compound	space group	case	functional	remark	result	experiment
NiSb3	Im-3	-1% biaxial strain in the (110) plane	GGA-PBE	-	mass per unit volume 7.184 g cm⁻³; ⟨dNN⟩ 2.575 Å; shortest Ni nearest-neighbour distance 2.570 Å; distance from nickel to the furthest atom in its first coordination sphere 2.593 Å; lattice strain perpendicular to the (110) planes 0.893 %	-
BaMg2PAs	P4mm	-	GGA-PBE	-	lowest Γ-point phonon frequency excluding acoustic modes (imaginary reported as negative) 74.23 cm-1	-
W3MoO8	P-6m2	-	r²SCAN	-	hole effective mass mh* harmonically averaged over directions 0.500 m₀	-
HgSTe4	Pmmn	-	GGA-PBEsol	without LO-TO splitting	ω_max(Γ) 208 cm-1	-
fluorite-type NiSi2	-	at 16 GPa	GFN1-xTB (tight binding)	-	mean atomic volume 13 Å3/atom	NiSi2 (Fm-3m) at ambient pressure: volume 13.17 Å³/atom (diffraction)
Si2GeO6	C222	at 10 GPa	HSE	-	computed band gap 6.8 eV	-
TaW2MoS8	P3m1	+3% uniaxial strain along [1-100]	r²SCAN	-	DOS near EF (about ±0.4 eV) 0.167 states/eV per atom	-
Au2Na	Fd-3m	-	GGA-PBEsol	-	E_form -0.3 eV per atom	-